First-principles data

NbS₈Sn₃ [P3̄m1, trigonal] was studied in rVV10, where its V/N equals 23.2 Å³/atom.
Within SevenNet-0 (machine-learned potential), Al3SbS4Se2 [Cm] is found to have a V/N of 26.5 Å³/atom.
RbCaSbI6 [P312] (-0.75% biaxial strain in the (0001) plane) was studied in r2SCAN+D4, where its V/N equals 47.0 Å³/atom.
In2S2Te [I41md] was studied in r2SCAN, where its V/N equals 32.2 Å³/atom.
anatase-type ZrO2 [I41/amd] (-1.2% biaxial strain in the (110) plane) was studied in PET-OMat-S (machine-learned potential), where its V/N equals 14.5 Å³/atom. As measured, unstrained ZrO2 (P21/c) has a volume of 11.73 Å³/atom (298 K, diffraction).
Within HSE06, Ag₂AuHf [I4/mmm, tetragonal] is found to have a V/N of 18.1 Å³/atom.
Within MACE-MPA-0 (machine-learned potential), BO₄Ta [F4̄3m, cubic] is found to have a V/N of 18.9 Å³/atom. Measurements on BO4Ta (I41/amd) find a volume of 8.82 Å³/atom (diffraction).
Within PBEsol, rock-salt tin telluride (-1% biaxial strain in the (111) plane) is found to have a V/N of 30.5 Å³/atom. In the lab, unstrained SnTe (Fm-3m) shows a volume of 31.45 Å³/atom (diffraction).
CTiZr₂ [P6̄m2, hexagonal] was studied in PBEsol, where its V/N equals 16.7 Å³/atom.
Within GFN1-xTB (tight binding), GaN (gallium nitride) [P4₂/mnm, tetragonal] is found to have a V/N of 13.6 Å³/atom. As measured, GaN (P63mc) has a volume of 11.52 Å³/atom (diffraction).
Within LDA, BeHg₂MgS₄ [I4̄2m, tetragonal] is found to have a V/N of 20.7 Å³/atom.
BaKP [F4̄3m, cubic] was studied in r2SCAN+D3(BJ), where its V/N equals 36.4 Å³/atom.
BiCaCuTe₃ [P2₁/m, monoclinic] was studied in r2SCAN, where its V/N equals 30.6 Å³/atom.
Co₂CuY₂ [Immm, orthorhombic] was studied in HSEsol (remark: doubtful), where its V/N equals 18.4 Å³/atom.
Within r2SCAN+D4, CaP₄ [P2₁/c, monoclinic] is found to have a V/N of 22.8 Å³/atom.
Within rVV10, CuSbZn [Cmcm, orthorhombic] is found to have a V/N of 20.1 Å³/atom.